1. Hf2GeSiO8 (#5): PBEsol volumetric mass density 3.412 g/cm^3, mean nearest-neighbour distance 1.722 angstrom, a-axis length 8.283 angstrom, length of lattice vector b 8.298 angstrom, lattice parameter c 8.293 angstrom, conventional unit cell angle β 90.09 °
2. Ni2GeSi (#31): PBEsol volume per atom 12.5 Å3/atom
3. Zr2S2SeTe, sheet: PBE work function φ 4.97 eV
4. HfO2 (Pca21): LAK theoretical band-gap energy 5.15 eV; vs measured: HfO2 (monoclinic, P21/c): band gap 5.31 eV (powder, 300 K, diffuse reflectance)
5. WCrO6 (#35), strained +3.6% in shear between [010] and [001]: PBE total energy per atom referenced to zero strain 2.503 meV/atom, τ 1.632 GPa
6. MgCd5S6 (#8): B3LYP+D3(BJ) theoretical direct band gap 2.679 eV
7. Ge2Au2Te5 (#164): LDA (remark: doubtful: it includes the strain energy of another functional's geometry) formation energy from the elements -0.01 eV atom⁻¹
8. Ba2SnTiO6 (Fm-3m), +2% biaxial strain in the (001) plane, other dimensions held: PBE total energy per atom referenced to zero strain 10.79 meV/atom, ⟨σ∥⟩ (tension positive) 6.254 GPa
9. Cs2NaBiI6 (P4/mmm), P4/mmm order with 33% unlike pairs: HSE06 theoretical band-gap energy 0.75 eV
10. PtSnWSe6 (#156), P = 1 GPa: rev-vdW-DF2 ΔV/V -2.700 %
11. Na3F2Cl (#12): PBEsol formation energy from the elements -2.35 eV atom⁻¹
12. Sb2SeTe2, sheet: PBEsol softest optical mode frequency at q = 0 (negative if unstable) 46.29 cm-1
13. Hf2VTiO8 (#25): HSE06 net spin moment 0.08 μ_B/atom
14. fluorite-type SrCl2 (Fm-3m): PBE volume per atom 29.1 Å3/atom; vs measured: volume 28.23 Å³/atom (diffraction)
15. Zr4WC5 (#166), -1.5% [0001] uniaxial strain: PBEsol average lateral strain 0.388 %
16. corundum-type Mn2O3 (R-3c): WC net spin moment 0.00 μ_B/atom
17. CsBr (Fm-3m), on the lattice of CsCl: HSE06 theoretical direct band gap 5.718 eV; vs measured: unstrained CsBr (CsCl type, Pm-3m): band gap 7.3 eV (mostly low-temperature values)
18. nickel (Ni) (#139): EAM (force field) volume per atom 11.2 Å3/atom; vs measured: Ni (Fm-3m): volume 10.94 Å³/atom (293 K, diffraction)
19. InGa3Te4 (#156), +2% (0001) biaxial strain: PBE+D3(BJ) a-axis length 4.216 angstrom, lattice parameter c 16.50 angstrom, volumetric mass density 5.456 g/cm^3, mean nearest-neighbour distance 2.641 angstrom, minimum first-shell coordination distance d_min of Te 2.718 angstrom, maximum distance from Te to its first-shell neighbors 2.828 angstrom
20. GaAl5P6 (Pm): PET-MAD-S 1.6+D3(BJ) (machine-learned potential) volume per atom 20.2 Å3/atom
21. LiCdBi (#216): r2SCAN softest optical mode frequency at q = 0 (negative if unstable) 109.8 cm-1
22. rhombohedral barium metatitanate, P = 4 GPa: HSEsol theoretical direct band gap 4.088 eV; vs measured: BaTiO3 (tetragonal, P4mm) at ambient pressure: smallest direct gap 3.13 eV (single crystal, 298 K, from k^2 extrapolation, optical absorption edge)
23. Cu3NbSe2S2 (Cmm2), +1% biaxial strain in the (001) plane: GLLB-SC effective mass of electrons 1.08 m0
24. B2NP (#160): PET-MAD-S 1.6 (machine-learned potential) (remark: without LO-TO splitting) ω_max(Γ) 1010 cm-1
25. Cd2SeTe (#115): rSCAN theoretical band-gap energy 0.87 eV
26. Mn4SeTe3 (#187): PBEsol (remark: not the ground state) formation energy from the elements -0.02 eV atom⁻¹
27. anti-CdI2-type dititanium monoxide: PBE a-axis length 2.979 angstrom, lattice parameter c 4.809 angstrom, volumetric mass density 5.019 g/cm^3, mean nearest-neighbour distance 2.146 angstrom, minimum first-shell coordination distance d_min of O 2.146 angstrom, maximum distance from O to its first-shell neighbors 2.146 angstrom; vs measured: a = 2.959, c = 4.845 Å (hexagonal), density 5 g/cm³ (hexagonal, X-ray density)
28. PrAlSn (I41md), +3% biaxial strain in the (001) plane: SevenNet-0 (machine-learned potential) total energy per atom referenced to zero strain 8.485 meV/atom, ⟨σ∥⟩ (tension positive) 1.735 GPa
29. Ge5C3 (#38): LAK volume per atom 15.7 Å3/atom
30. GaAl2As3 (#119), +2% [001] uniaxial strain, lateral dimensions fixed: PBEsol (remark: without LO-TO splitting) ω_max(Γ) 378 cm-1
31. RbMnBO3 (P213): PBE+U formation energy from the elements -2.42 eV atom⁻¹
32. Ge7Si5 (#156), -1.5% (10-10) biaxial strain: r2SCAN lattice parameter c 19.14 angstrom, volumetric mass density 4.266 g/cm^3, mean nearest-neighbour distance 2.376 angstrom, minimum first-shell coordination distance d_min of Si 2.340 angstrom, maximum distance from Si to its first-shell neighbors 2.397 angstrom, (10-10) out-of-plane strain 0.634 %